DFT results

orthorhombic CsRb2TaS2Se2 in #42
functional: MACE-MPA-0 (machine-learned potential)
atomic volume: 36.9 Å³ per atom

triclinic TiNbTa8Mo2 in #2
functional: PBEsol
atomic volume: 17.1 Å³ per atom

tetragonal Hf2Pt3Pd in #99
functional: r2SCAN
atomic volume: 17.1 Å³ per atom

monoclinic tantala in #12
functional: PBEsol
atomic volume: 17.9 Å³ per atom
experiment: Ta2O5 (Pmmm): volume = 12.73 Å³/atom (diffraction)

monoclinic Mg2BrI3 in #6
functional: r2SCAN+D3(BJ)
atomic volume: 32.7 Å³ per atom

TiMoCu in P4/nmm
functional: EAM (force field)
atomic volume: 15.2 Å³ per atom

cubic K5Li3O4 in #215
functional: r2SCAN
atomic volume: 17.6 Å³ per atom

tetragonal Ni5Pt3Si4 in #121
functional: optB88-vdW
atomic volume: 13.9 Å³ per atom

Cs2AgPbBr6 in I4/m
functional: LDA
atomic volume: 32.9 Å³ per atom

orthorhombic bismuth indate in #62
functional: HSE06
atomic volume: 13.7 Å³ per atom
experiment: volume = 13.99 Å³/atom (diffraction)

tetragonal K2TeI4 in #139
functional: HSE06
atomic volume: 46.5 Å³ per atom

monoclinic GeSeTe in #11
functional: r2SCAN+rVV10
atomic volume: 26.9 Å³ per atom